DFT results

Within MACE-MPA-0 (machine-learned potential), AgO$_2$Y (#10) is found to have a formation energy from the elements of -2.3 eV atom⁻¹.
InGa5B2As8 (R3m) was studied in DFT-LDA (remark: doubtful: it includes the strain energy of another functional's geometry), where its formation energy from the elements equals -0.1 eV atom⁻¹.
Within DFT (r2SCAN), H$_8$PdPtSr$_2$ (#12) is found to have a formation energy from the elements of -0.5 eV atom⁻¹.
Experimentally, AgZn (Pm-3m) has a formation enthalpy of -13 kJ/mol, or -0.068 eV/atom. AgZn (#166) was studied in PET-OMat-S (machine-learned potential), where its formation energy from the elements equals 0.0 eV atom⁻¹.
Ba$_3$S$_4$Sr (#65) was studied in DFT (PBEsol), where its formation energy from the elements equals -2.1 eV atom⁻¹.
Within BEEF-vdW, AgAuTi (#107) is found to have a formation energy from the elements of -0.1 eV atom⁻¹.
Within DFT (PBEsol), Co$_3$Te$_4$V (#215) is found to have a formation energy from the elements of -0.1 eV atom⁻¹.
Within PET-OMat-S (machine-learned potential), Be$_2$Cd$_2$SeTe$_3$ (#38) is found to have a formation energy from the elements of -0.4 eV atom⁻¹.
Within WC, trigonal Rb2KI3 (No. 164) is found to have a formation energy from the elements of -1.6 eV atom⁻¹.
SrRhNi (Imma) was studied in DFT-LDA (remark: doubtful: it includes the strain energy of another functional's geometry), where its formation energy from the elements equals -0.2 eV atom⁻¹.
Within DFT (PBEsol), Au$_2$Ga$_2$MgSr (#164) is found to have a formation energy from the elements of -0.6 eV atom⁻¹.
lead hafnate (PbHfO$_3$) (#160) was studied in MACE-MPA-0 (machine-learned potential), where its formation energy from the elements equals -2.7 eV atom⁻¹.
Within DFT-LDA, BaLi$_2$Te$_2$ (#139) is found to have a formation energy from the elements of -1.3 eV atom⁻¹.
Within hybrid DFT (HSE06), AlAuLaPt (#160) (remark: doubtful: it includes the strain energy of another functional's geometry) is found to have a formation energy from the elements of -1.0 eV atom⁻¹.
When HfPt3 (P63/mmc) is measured, the formation enthalpy is -513 kJ/mol (298 K). Cu3Au-type HfPt$_3$ was studied in rSCAN, where its formation energy from the elements equals -1.1 eV atom⁻¹.
Within LAK, Zn2Ge2Bi3As (C2) (remark: doubtful: it includes the strain energy of another functional's geometry) is found to have a formation energy from the elements of 0.1 eV atom⁻¹.